Calculated properties

| Crystal | Space group | Case | Functional | Remark | Result | measured |
|---|---|---|---|---|---|---|
| scheelite LuNbO₄ | - | - | SevenNet-l3i5 (machine-learned potential) | without LO-TO splitting | highest-frequency Γ mode without LO–TO splitting 759 cm⁻¹ | - |
| WSi5C6 | C222 | - | GFN1-xTB (tight binding) | - | N(E) within ~0.4 eV of E_F 0.439 states/eV per atom; Hill shear modulus 81.77 GPa; aggregate Young's modulus Y (VRH) 214.9 GPa; Poisson's ratio (Voigt–Reuss–Hill average) 0.314; longitudinal wave speed c_L in a polycrystal 8.076 km s⁻¹; v_t (polycrystal) 4.207 km s⁻¹ | - |
| MgSiO3 post-perovskite | Cmcm | - | r2SCAN | without LO-TO splitting | highest-frequency Γ mode without LO–TO splitting 831 cm⁻¹ | MgSiO3 (R-3): highest zone-centre phonon = 802 cm⁻¹ (powder, 293 K, Raman spectroscopy) |
| Ag₃PS₄ | I-42m, #121 | - | HISS | - | calculated band gap E_g 2.8 eV | Ag3PS4 (Pmn21): optical gap = 2.43 eV (at room temperature, by diffuse reflectance) |
| MoSiV₂ | P4₂/mmc, #131 | - | LDA (VWN) | - | N(E) within ~0.2 eV of E_F 0.714 states/eV per atom | - |
| MgSi₂SrZn | I-4m2, #119 | - | WC | - | N(E) within ~0.2 eV of E_F 0.271 states/eV per atom | - |
| InNi₂Pt₃ | P4/mmm, #123 | in the Pt₃Ni₂Au lattice | r2SCAN | - | magnetic moment 0.4 μ_B/atom | - |
| NbPd₈V₃ | C2/m, #12 | - | LDA | - | calculated band gap E_g 0.0 eV | - |
| AlBaGaS₄ | P4/nbm, #125 | - | PET-MAD-S 1.6 (machine-learned potential) | - | B_0 34 GPa | - |
| Co₃IrNb₄ | I4/mmm, #139 | -4.5% axial strain in the [110] direction | r2SCAN | - | a-axis length 5.555 Å; unit cell dimension c 7.480 Å; volumetric mass density 10.69 g/cm3; average nearest-neighbour interatomic distance 2.656 Å; minimum first-shell distance around Co 2.656 Å; largest Co–ligand distance in the first coordination shell 2.778 Å | - |
| YMn2Cu | R3m | - | MACE-MPA-0 (machine-learned potential) | - | B_0 82 GPa | - |
| ordered Sn₀.₂₅Ge₀.₇₅ | R-3m, #166 | +1% axial strain in the [11-20] direction | SevenNet-l3i5 (machine-learned potential) | - | V/N 27 A^3/atom | - |